Computed values

monoclinic MgPO<sub>4</sub> (C2/m) (spin-paired calculation) was studied in r2SCAN+U, where its E<sub>form</sub> equals -2.48 eV atom⁻¹.

orthorhombic NiIr<sub>2</sub>O<sub>5</sub> (Cmcm) was studied in r2SCAN+U, where its calculated density equals 9.13 g/cc and its E<sub>hull</sub> (compound itself excluded from the hull) equals 288 meV per atom.

Within r²SCAN, orthorhombic MgSc<sub>2</sub>S<sub>4</sub> (Cmmm) is found to have a volume per atom of 19.9 A^3/atom. In experiments on MgSc2S4 (Fd-3m), the volume is 21.43 Å³/atom (diffraction).

Within PBEsol+DMFT at 600 K with a fixed double counting, Cr6CoGa3 (P4/mmm) (double counting: fixed, bands: pbesol, kelvin: 600) is found to have a percentage of magnetic-ion-derived states at the poorer edge of the DMFT gap E<sub>g</sub>, reported as 0 if E<sub>g</sub> is zero or set by a wide band of 0.00 %.

ZnSnO (P3m1) was studied in r2SCAN+rVV10, where its E<sub>form</sub> equals -1.08 eV atom⁻¹.

orthorhombic TlBiFe<sub>4</sub>O<sub>9</sub> (Pmc2<sub>1</sub>) was studied in r²SCAN, where its volume per atom equals 13.3 A^3/atom.

Within LAK, monoclinic KSb (P2<sub>1</sub>/c) is found to have a calculated band gap E<sub>g</sub> of 0.93 eV. Measurements on it find a band gap of 0.9 eV.

Within r²SCAN, Cu2Ru2O5 (C2/m) is found to have an E<sub>form</sub> of -0.87 eV atom⁻¹.

1T-PdTe<sub>2</sub> was studied in GGA-PBEsol, where its magnetization M equals 0.00 Bohr magnetons per atom.

Within r²SCAN, triclinic Co<sub>3</sub>WN<sub>5</sub> (P-1) is found to have a calculated density of 6.18 g/cc, an E<sub>hull</sub> (compound itself excluded from the hull) of 172 meV per atom, an E<sub>coh</sub> of 5.11 eV atom⁻¹ and an electronic density of states at the Fermi level N(E<sub>F</sub>) of 0.41 per eV per atom.

Within r²SCAN, Mg3SbN (P-3m1) is found to have a calculated density of 4.09 g/cc, an E<sub>hull</sub> (compound itself excluded from the hull) of 37 meV per atom and an E<sub>coh</sub> of 3.21 eV atom⁻¹.

Within PET-MAD, harmonic, on a structure that the potential relaxed and DFT didn't, monoclinic Ga<sub>5</sub>Ge<sub>2</sub> (C2/m) is found to have a MLIP-predicted lowest ω<sub>opt</sub>(Γ) (< 0 if imaginary) of 40 cm-1, a highest Γ-point phonon frequency without LO-TO splitting (machine-learning potential) of 303 cm-1, a phonon ω<sub>min</sub> over cell-doubling q (ML potential, < 0 if imaginary) of 33 cm-1, a largest imaginary phonon frequency from a machine-learning potential (given as negative, 0 if none) of 0 cm-1, a maximum phonon frequency (machine-learning potential) of 307 cm-1 and a ⟨ω<sub>ph</sub>⟩ (ML potential) of 157 cm-1.

Within r²SCAN, orthorhombic Mn<sub>4</sub>NiRhGaSi (Pmm2) is found to have a volume per atom of 12.8 A^3/atom.

tetragonal NaSr<sub>11</sub>Ti<sub>8</sub>V<sub>4</sub>N<sub>24</sub> (P4mm) was studied in GGA-PBEsol, where its calculated density equals 4.76 g/cc, its E<sub>hull</sub> (compound itself excluded from the hull) equals 55 meV per atom and its electronic density of states at the Fermi level N(E<sub>F</sub>) equals 0.16 per eV per atom.

orthorhombic Be<sub>3</sub>In<sub>2</sub>O<sub>4</sub> (C222<sub>1</sub>) was studied in r²SCAN, where its magnetization M equals 0.00 Bohr magnetons per atom.

Within r2SCAN+U+rVV10, monoclinic Sn<sub>2</sub>VO<sub>6</sub> (P2<sub>1</sub>/c) is found to have an E<sub>form</sub> of -2.13 eV atom⁻¹.

a (102)-oriented tetragonal La<sub>2</sub>MoO<sub>6</sub> surface (I-42m) was studied in r²SCAN, where its surface energy per unit area equals 0.66 J m⁻².

Within r²SCAN, rhombohedral TiTa<sub>3</sub>N<sub>6</sub> (R3) is found to have a volume per atom of 11.3 A^3/atom.

monoclinic Sc<sub>2</sub>VTe<sub>5</sub> (C2/m) was studied in r2SCAN+rVV10 (remark: the magnetic order is undecided), where its magnetization M equals 0.28 Bohr magnetons per atom.

Within r2SCAN+rVV10, TlGeTe (R-3m) is found to have a calculated density of 7.05 g/cc, an E<sub>hull</sub> (compound itself excluded from the hull) of 212 meV per atom, an E<sub>coh</sub> of 2.98 eV atom⁻¹ and an electronic density of states at the Fermi level N(E<sub>F</sub>) of 0.06 per eV per atom.

Within r²SCAN, CaCuZnMnSe4 (R3m, #160) (remark: the magnetic order is undecided) is found to have a max. atomic moment of 4.10 Bohr magnetons, a net magnetization of 0.00 T, a magnitude of the spin polarization at the Fermi level of 0.00 % and an energy of the lowest non-ferromagnetic order relative to the ferromagnetic state of 0.0 meV per magnetic atom.

RuVO5 (P2/c) was studied in r2SCAN+rVV10, where its energy of the lowest non-ferromagnetic order relative to the ferromagnetic state equals -141 meV per magnetic atom.

Within r²SCAN, Cu5RuO4 (P21/m) is found to have a volume per atom of 11.8 A^3/atom.

Zn7FeScO10 (Pm) was studied in r2SCAN+U, where its magnetization M equals 0.00 Bohr magnetons per atom.

monoclinic Ti<sub>2</sub>MoAs<sub>5</sub> (Cm) was studied in r2SCAN+rVV10, where its volume per atom equals 17.5 A^3/atom.

Within r2SCAN+U+rVV10, tetragonal VF<sub>4</sub> (I4/mmm) is found to have a calculated density of 3.60 g/cc and an E<sub>hull</sub> (compound itself excluded from the hull) of -35 meV per atom. In the lab, VF4 (hexagonal) shows a density of 3150 kg/m³.

Within r2SCAN+rVV10, monoclinic ordered FeTe<sub>0.5</sub>Se<sub>1.5</sub> (Pm) is found to have a calculated density of 7.54 g/cc and an E<sub>coh</sub> of 3.64 eV atom⁻¹.

monoclinic Fe<sub>3</sub>CoSb<sub>4</sub> (P2/m) was studied in r²SCAN, where its max. atomic moment equals 2.61 Bohr magnetons, its net magnetization equals 0.00 T, its magnitude of the spin polarization at the Fermi level equals 0.00 % and its energy of the lowest non-ferromagnetic order relative to the ferromagnetic state equals -36 meV per magnetic atom.

Within r2SCAN+rVV10, NbBi2Sb (P1) is found to have a volume per atom of 28.9 A^3/atom.

Within PBEsol+DMFT at 600 K, orthorhombic Fe<sub>3</sub>O<sub>4</sub> (Imma) (double counting: following, bands: pbesol, kelvin: 600) is found to have a magnetic-ion contribution to the states at the poorer edge of that gap of 72 %.

cubic Y<sub>4</sub>RuCd (F-43m) was studied in r²SCAN, where its magnetization M equals 0.00 Bohr magnetons per atom.

Within HSE, orthorhombic Cs<sub>4</sub>Bi<sub>3</sub>O<sub>2</sub>F<sub>15</sub> (Pmm2) is found to have a calculated band gap E<sub>g</sub> of 3.93 eV.